crystal; symmetry; method; remark; E_form [eV per atom]; lab value
In7As4Sb3; R3m, rhombohedral; PBEsol; -; -0.12; -
TiNiSb; P63mc, hexagonal; HSE06; doubtful: it includes the strain energy of another functional's geometry; -0.58; -
Hf2ZrS2Te3Se; Cm, monoclinic; HSE06+D3(BJ); doubtful: it includes the strain energy of another functional's geometry; -1.36; -
Zn2Ge2P2SbAs; P1, triclinic; PET-OMat-S (machine-learned potential); -; -0.13; -
MgPb2S3; Immm; AM05; -; -0.81; -
CsNa2As; R-3m, rhombohedral; HSE06; -; -0.41; -
ZrTaAlC; P-6m2, hexagonal; MACE-MPA-0 (machine-learned potential); -; -0.62; -
WNbC2; Amm2, orthorhombic; LDA; doubtful: it includes the strain energy of another functional's geometry; -0.23; -
MgPdGa; I4mm, tetragonal; r2SCAN; -; -0.57; -
CGeSi4; Cm, monoclinic; r2SCAN; -; 0.19; -
RuGa2; P4/mmm, tetragonal; r2SCAN; -; -0.35; RuGa2 (Fddd): formation enthalpy -123 kJ/mol (give or take 0.017, by direct synthesis calorimetry)
Y3LuZn2In2; P-4m2; r2SCAN; -; -0.49; -
AgAu3Br3I; Cm; mBEEF; -; -0.28; -
AuCu2Al; Pmmm, orthorhombic; optB88-vdW; doubtful: it includes the strain energy of another functional's geometry; -0.17; -
In2Ga2SeS2Te; Cm; SevenNet-0+D3(BJ) (machine-learned potential); -; -0.52; -
Hf2Ta2C3N; Pmmm, orthorhombic; BEEF-vdW; -; -0.97; -